Experimentally, MnAlGe (P4/nmm) has a volume of 15.15 Å³/atom (diffraction). According to DFT (PBEsol), Cu2Sb-type MnAlGe in P4/nmm has a volume of 14.4 Å³ per atom.
According to DFT (r2SCAN), MgCd4Se4S in P1 has a hole effective mass (harmonic mean over directions) of 0.343 m_0, a maximum phonon frequency at Γ (simulation cell) of 326.1 1/cm and an excess enthalpy over a mechanical mixture of I-4 MgCd₄S₅ and I-4 MgCd₄Se₅ of 0.821 meV atom⁻¹.
According to DFT (r2SCAN), ScGa5N6 in P3m1 has a me* of 0.21 m_0.
At the SOGGA level, WSTe in #6 shows a calculated band gap of 0.95 eV.
At the rMS-RPBEl level, Zn4Mg2Se4TeS in Cm shows a calculated band gap of 1.25 eV.
At the DFT (PBEsol) level, ordered Rb₀.₈K₀.₂H in #166 (with the lattice vectors of Cs₄KH₅) shows a static εr of 11.6.
According to hybrid DFT (HSE06), Cs₂K₂Mg₄SbP₃ in #107 has a mass per unit volume of 3.067 g/cm3, an average nearest-neighbor distance of 2.952 angstrom, a lattice parameter a of 6.491 angstrom, a length of lattice vector c of 16.86 angstrom and an average nearest-neighbor distance at the 4-coordinate P site of 2.655 angstrom.
At the DFT-LDA level, BeZn₃Te₄ (beryllium zinc telluride) in #121 (remark: doubtful: it includes the strain energy of another functional's geometry) shows an enthalpy of formation of -0.36 eV/atom.